* moissanite-6H (silicon carbide), started as P63mc (form 2): GFN1-xTB (tight binding) theoretical E_g^dir 2.961 eV [lab value: SiC (cubic, F-43m): smallest direct gap 6.0 eV (300 K)]
* HgTe [P3221]: GW (G₀W₀@PBE) theoretical E_g^dir 0.918 eV [lab value: HgTe (F-43m): band gap 0 eV (a semimetal, at an unstated temperature)]
* Na3AlGeSe [Ima2]: HSE06@PBE theoretical E_g^dir 1.234 eV
* ordered Ga0.5Al0.5N [P3m1]: HSE06@PBE theoretical E_g^dir 3.775 eV
* GeBi2Te4, atomically thin sheet: vdW-DF-cx theoretical E_g^dir 0.651 eV
* gallium arsenide, on the lattice of AlAs: GW (G₀W₀@PBE) theoretical E_g^dir 0.660 eV [lab value: unstrained GaAs (zincblende, F-43m): band gap 1.42 eV (300 K, spectroscopic ellipsometry)]
* Pb2SnTiO6 [R3m]: DFT-HSE06 theoretical E_g^dir 4.078 eV
* BiSb3STe2Se3 [Cm]: HSE03 theoretical E_g^dir 0.694 eV